Simulation summary

Formula, Space group, Case, Method, Remark, Result, measured
In5PAs4, Cm, -1.5% biaxial strain in the (001) plane, r²SCAN, -, maximum distance from As to its first-shell neighbors 2.638 Å; lattice strain perpendicular to the (001) planes 1.362 %, -
ordered Hf0.5Zr0.5O2, No. 14, -, GGA-PBEsol, without LO-TO splitting, maximum zone-center phonon frequency (no LO-TO splitting) 784 cm^-1, -
GaB2PAs2, P3m1, -, GGA-PBEsol, -, volumetric mass density 4.833 g/cm^3; mean distance to the closest neighbouring atom 2.118 Å; lattice parameter along the a axis 3.495 Å; c 8.839 Å; ⟨d⟩ from the B site to its 4 NNs 2.102 Å, -
Pt3Cd3Sn2, Pmm2, -, GGA-PBE, -, ΔHf -0.17 eV/atom, -
VTi4CN4, No. 71, -, GGA-PBE, -, mean density of states in a window of roughly ±0.2 eV centred on EF 0.474 states/eV per atom, -
W2S3Se, -, "sheet, +2% biaxial strain in its plane", LDA, -, electron band mass 0.26 m_0, -
ZrI4 (zirconium tetraiodide), No. 13, +2.4% strain applied along the [100] axis, rVV10, -, theoretical Eg 1.64 eV, -
ordered Sc0.5Al0.5N, No. 33, 9 GPa, GGA-PBE, doubtful, H − H(P4/mmm) -9.42 meV atom⁻¹, -
Ag2Cu2Al, R3m, -, rSCAN, -, theoretical Eg 0.00 eV, -
zinc-blende aluminium phosphide, No. 216, -, WC, doubtful: it includes the strain energy of another functional's geometry, energy relative to wurtzite -4.68 meV atom⁻¹, -
WMoSTe3, Imm2, -2% biaxial strain in the (010) plane, rev-vdW-DF2, -, maximum distance from W to its first-shell neighbors 2.725 Å; lattice strain perpendicular to the (010) planes 1.155 %, -
ordered Mg0.25Zn0.75O, No. 8, 7.5 GPa, HSE06@PBE, -, theoretical Eg 3.28 eV, "Mg0.25Zn0.75O (alloy, P63mc): band gap 3.83 eV (film, optical absorption)"
SbNbTe4, No. 74, -, PET-OMAD-S (machine-learned potential), -, G_VRH 12.70 GPa; Young's modulus E in the Hill approximation 32.48 GPa; νH 0.279; aggregate compressional wave velocity VP 2.517 km s⁻¹; polycrystalline shear wave velocity 1.394 km s⁻¹; ΘD (elastic) 147.7 K, -
HfZrN2, P-6m2, -, PET-MAD-S 1.6 (machine-learned potential), -, atomic volume 11.8 A^3/atom, -
ordered TiSn0.5Ge0.5O4, No. 35, -, GGA-PBEsol, -, hole conductivity effective mass (directional harmonic mean) 1.626 m_0; G_VRH 107.1 GPa; Young's modulus E in the Hill approximation 276.8 GPa; νH 0.293; aggregate compressional wave velocity VP 8.210 km s⁻¹, -
stishovite (silicon dioxide), No. 136, shear strain of +2.4% between the [001] and [100] directions, HSE06@PBE, -, theoretical direct band gap 7.144 eV, "unstrained SiO2 (P42/mnm): optical gap 8.75 eV (single crystal, 290 K, optical absorption threshold)"
Ti2CSi, No. 59, -, PET-OMAD-S (machine-learned potential), -, ΔHf -0.65 eV/atom, -
RhCuO2, No. 141, -, revPBE, -, lowest zone-centre optic mode frequency (negative when imaginary) 44.47 cm^-1, -
ordered Hg0.5Zn0.5Se0.5Te0.5, No. 160, -, SevenNet-l3i5 (machine-learned potential), -, atomic volume 30.2 A^3/atom, -
BC8 carbon, -, -, GFN1-xTB (tight binding), -, lowest zone-centre optic mode frequency (negative when imaginary) 791.2 cm^-1, -
In3GaAlP5, Cm, -, SevenNet-l3i5 (machine-learned potential), -, ΔHf -0.34 eV/atom, -
V4BiAgO12, No. 2, -, GGA-PBE, -, ΔHf -2.04 eV/atom, -
Co2Au3, R-3m, on the lattice of Co2Cu3, GGA-PBE, -, mean density of states in a window of roughly ±0.2 eV centred on EF 0.882 states/eV per atom; spin polarization around the Fermi energy -68.50 %; largest on-site spin moment 1.538 μ_B, -
Ba2Sb2O5, P21/c, -1% biaxial strain in the (001) plane, r²SCAN, doubtful, hole conductivity effective mass (directional harmonic mean) 1.198 m_0, -
GeZrO4, P-4m2, -, MACE-MPA-0 (machine-learned potential), -, lowest zone-centre optic mode frequency (negative when imaginary) -69.02 cm^-1, -
alpha-tin(II) selenide, -, "biaxial ε∥ = -2.4%, (100) plane", rev-vdW-DF2, -, ΔE vs. the undeformed cell 8.859 meV atom⁻¹; direction-averaged in-plane stress σip (positive for tension) -2.254 GPa, -
NiPtCoW, No. 47, "biaxial ε∥ = +1.6%, (001) plane", GGA-PBEsol, -, mean density of states in a window of roughly ±0.2 eV centred on EF 1.368 states/eV per atom; mean carrier speed at the Fermi energy 2.184 10⁵ m/s; ΔE vs. the undeformed cell 7.993 meV atom⁻¹; direction-averaged in-plane stress σip (positive for tension) 6.128 GPa, -
Hf3Ta2Si, No. 194, -, GGA-PBEsol, -, theoretical Eg 0.00 eV, -
Mo2VCsO8, No. 164, shear strain of +4.5% between the [11-20] and [0001] directions, PET-OMat-S (machine-learned potential), -, ΔE vs. the undeformed cell 1.213 meV atom⁻¹; shear stress 0.450 GPa, -
HfSnSe4, No. 65, -, GGA-PBE, doubtful: it includes the strain energy of another functional's geometry, ΔHf -0.65 eV/atom, -
MoNbCSi, No. 25, -, LDA, -, atomic volume 13.2 A^3/atom, -
GaLiSSe, No. 156, "biaxial ε∥ = -2%, (0001) plane", r²SCAN+rVV10, -, theoretical Eg 0.00 eV, -